| Formula | Symmetry | System | observed | Theory | V/N [Å³ per atom] |
|---|---|---|---|---|---|
| rutile TiO$_{2}$ | - | - | volume 10.39 Å³/atom (300 K, diffraction) | PBE+D3(BJ)-ATM | 10.5 |
| Mo$_{2}$VTaTi$_{2}$ | Pmma | 2:2 superlattice | - | PET-OMAD-S (machine-learned potential) | 16.0 |
| LiNaAs$_{2}$Se$_{4}$ | Cm | 2:2 superlattice | - | DFT (PBEsol) | 22.5 |
| trigonal Zr2Ti2NbWN6 | P3m1, #156 | superlattice with a 2 + 2 repeat | - | DFT (r2SCAN) | 10.6 |
| In6P5As | Cm | - | - | GFN1-xTB (tight binding) | 26.8 |
| Co2Pt2CuNi | Pmn21 | 2 + 2 superlattice | - | DFT (PBEsol) | 12.3 |
| hexagonal NiMnGe | P6$_{3}$/mmc | - | - | PET-OMat-S (machine-learned potential) | 12.6 |
| InAlB$_{2}$Sb$_{4}$ | P$\bar{4}$m2 | 2:2 superlattice | - | DFT (r2SCAN) | 24.8 |